First-principles data

formula & symmetry & case & method & remark & result & experimental value \\
\hline
ordered Ga$_{0.5}$Al$_{0.5}$Sb & R3m, No. 160 & - & WC & - & mean electron effective mass 0.03 m_e & - \\
Bi$_3$Se$_4$ & R-3m, No. 166 & +0.8% uniaxial strain along [1-100] & r²SCAN+rVV10 & - & volume 29.1 Å³/atom & unstrained Bi3Se4 (R-3m): volume = 29.67 Å³/atom (diffraction) \\
FeTaO$_4$ & P2/c, No. 13 & - & GGA-PBEsol & - & theoretical band gap 0.31 eV & - \\
Co$_2$Ni$_2$Cu & R3m, No. 160 & +1.5% biaxial strain in the (0001) plane & LDA & - & density of states within about 0.2 eV of the Fermi level 1.073 states/eV per atom; spin polarisation near the Fermi level -68.90 %; largest spin moment on one atom 1.637 μB; energy relative to the unstrained cell 6.287 meV/atom & - \\
AuAg$_3$In$_3$Ga & Amm2, No. 38 & -1% biaxial strain in the (010) plane & PW91 & - & theoretical band gap 0.00 eV & - \\
Cr$_3$PbP & P-42$_1$m, No. 113 & - & GGA-PBEsol & doubtful & density of states within about 0.2 eV of the Fermi level 0.660 states/eV per atom; spin polarisation near the Fermi level 30.13 %; largest spin moment on one atom 2.474 μB & - \\
BaSrZr$_2$O$_6$ & Pmm2, No. 25 & +3% uniaxial strain along [001] & GGA-PBEsol & - & theoretical band gap 3.38 eV & - \\
Pb3SnTi2O9 & P4/mmm & - & GGA-PBEsol & - & theoretical band gap 1.73 eV & - \\